Computed values

Calculations on Mg3ZnO4 (Pm-3m) (+2% biaxial strain in the (001) plane) with PET-MAD-S 1.6 (machine-learned potential) yield a directionally averaged lattice thermal conductivity κL at 300 K of 13.27 W/(m K), a lattice contribution to the thermal conductivity normal to the c axis at 300 K of 12.29 W/(m K), a c-axis κ_lat at 300 K of 15.22 W/(m K) and an average lattice thermal conductivity of the isotopically pure crystal at 300 K of 13.60 W/(m K). Calculations on Cd₃HgS₄ (P-43m, No. 215) with PET-OMat-S (machine-learned potential) yield a directionally averaged lattice thermal conductivity κL at 300 K of 3.591 W/(m K) and an average lattice thermal conductivity of the isotopically pure crystal at 300 K of 3.660 W/(m K). Calculations on hexagonal GaP (+3% biaxial strain in the (11-20) plane) with PET-MAD-S 1.6 (machine-learned potential) yield a directionally averaged lattice thermal conductivity κL at 300 K of 59.39 W/(m K), a lattice contribution to the thermal conductivity normal to the c axis at 300 K of 62.44 W/(m K), a c-axis κ_lat at 300 K of 53.29 W/(m K) and an average lattice thermal conductivity of the isotopically pure crystal at 300 K of 62.58 W/(m K). In experiments on GaP (F-43m), the thermal conductivity is 110 W/(m K) (298 K, undoped). In experiments on unstrained GaP (F-43m), the thermal conductivity is 77 W/(m K) (300 K, handbook value) and the thermal conductivity is 0.8 W/(cm K). Calculations on BaSe₃ (P-42₁m, No. 113) with PET-OMat-S (machine-learned potential) yield a directionally averaged lattice thermal conductivity κL at 300 K of 0.576 W/(m K), a lattice contribution to the thermal conductivity normal to the c axis at 300 K of 0.563 W/(m K), a c-axis κ_lat at 300 K of 0.601 W/(m K) and an average lattice thermal conductivity of the isotopically pure crystal at 300 K of 0.577 W/(m K). When it is measured, the thermal conductivity is 1.07 W/(m K) (polycrystal, 295 K, total thermal conductivity of a semiconductor). Calculations on BeZnSe2 (Pmc21) with r2SCAN yield a directionally averaged lattice thermal conductivity κL at 300 K of 18.26 W/(m K) and an average lattice thermal conductivity of the isotopically pure crystal at 300 K of 19.79 W/(m K). With r2SCAN, we obtain for Mg4ZnO5 (I4/m) (+0.5% biaxial strain in the (100) plane) a directionally averaged lattice thermal conductivity κL at 300 K of 18.79 W/(m K), a lattice contribution to the thermal conductivity normal to the c axis at 300 K of 18.75 W/(m K), a c-axis κ_lat at 300 K of 18.88 W/(m K) and an average lattice thermal conductivity of the isotopically pure crystal at 300 K of 19.37 W/(m K). With PBEsol, we obtain for 3C-SiC a directionally averaged lattice thermal conductivity κL at 300 K of 472.5 W/(m K) and an average lattice thermal conductivity of the isotopically pure crystal at 300 K of 552.9 W/(m K). In experiments on it, the thermal conductivity is 4.9 W/(cm K), or 490 W/(m K) (β). With PBEsol, we obtain for cubic CdSe (F-43m, No. 216) a directionally averaged lattice thermal conductivity κL at 300 K of 8.834 W/(m K) and an average lattice thermal conductivity of the isotopically pure crystal at 300 K of 9.151 W/(m K). Measurements on CdSe (P63mc) find a thermal conductivity of 9 W/(m K) (295 K). Calculations on CdHgS₂ (P-4m2, No. 115) (2 + 2 superlattice) with PET-MAD-S 1.6 (machine-learned potential) yield a directionally averaged lattice thermal conductivity κL at 300 K of 0.930 W/(m K), a lattice contribution to the thermal conductivity normal to the c axis at 300 K of 1.024 W/(m K), a c-axis κ_lat at 300 K of 0.743 W/(m K) and an average lattice thermal conductivity of the isotopically pure crystal at 300 K of 0.937 W/(m K). With PBEsol, we obtain for SnPbSi₂O₈ (P2/m, No. 10) (remark: doubtful: two programs disagree under PBEsol) a directionally averaged lattice thermal conductivity κL at 300 K of 11.17 W/(m K) and an average lattice thermal conductivity of the isotopically pure crystal at 300 K of 11.25 W/(m K). With PET-OMAD-S+D3(BJ) (machine-learned potential), we obtain for GaBAs₂ (P-4m2, No. 115) (at 9 GPa) a directionally averaged lattice thermal conductivity κL at 300 K of 57.87 W/(m K), a lattice contribution to the thermal conductivity normal to the c axis at 300 K of 64.69 W/(m K), a c-axis κ_lat at 300 K of 44.23 W/(m K) and an average lattice thermal conductivity of the isotopically pure crystal at 300 K of 59.93 W/(m K). Calculations on ScZnAlO₄ (R3m, No. 160) (-3.6% uniaxial strain along [0001]) with r2SCAN yield a directionally averaged lattice thermal conductivity κL at 300 K of 16.40 W/(m K), a lattice contribution to the thermal conductivity normal to the c axis at 300 K of 19.49 W/(m K), a c-axis κ_lat at 300 K of 10.24 W/(m K) and an average lattice thermal conductivity of the isotopically pure crystal at 300 K of 16.69 W/(m K). Calculations on Hf₂SiGeO₈ (I-4m2, No. 119) with PBEsol yield a directionally averaged lattice thermal conductivity κL at 300 K of 12.51 W/(m K), a lattice contribution to the thermal conductivity normal to the c axis at 300 K of 12.42 W/(m K), a c-axis κ_lat at 300 K of 12.68 W/(m K) and an average lattice thermal conductivity of the isotopically pure crystal at 300 K of 12.58 W/(m K). Calculations on α-GeTe (+0.5% biaxial strain in the (0001) plane) with PBEsol (remark: doubtful: two programs disagree under PBEsol) yield a directionally averaged lattice thermal conductivity κL at 300 K of 4.005 W/(m K), a lattice contribution to the thermal conductivity normal to the c axis at 300 K of 4.335 W/(m K) and an average lattice thermal conductivity of the isotopically pure crystal at 300 K of 4.103 W/(m K). In the lab, GeTe (rhombohedral, R3m) shows a thermal conductivity of 8 W/(m K) (300 K, total, p-type with high carrier concentration). In the lab, unstrained GeTe (R3m) shows a thermal conductivity of 1.75 W/(m K) (polycrystal, 295 K, less the electrons' part, laser flash). With PBEsol, we obtain for HfSiC₂ (P6₃mc, No. 186) (at 2.5 GPa) (remark: doubtful: two programs disagree under PBEsol) a directionally averaged lattice thermal conductivity κL at 300 K of 26.33 W/(m K), a lattice contribution to the thermal conductivity normal to the c axis at 300 K of 33.16 W/(m K), a c-axis κ_lat at 300 K of 12.68 W/(m K) and an average lattice thermal conductivity of the isotopically pure crystal at 300 K of 26.98 W/(m K). With r2SCAN, we obtain for LiMgInO₃ (Imm2, No. 44) a directionally averaged lattice thermal conductivity κL at 300 K of 7.848 W/(m K) and an average lattice thermal conductivity of the isotopically pure crystal at 300 K of 7.868 W/(m K).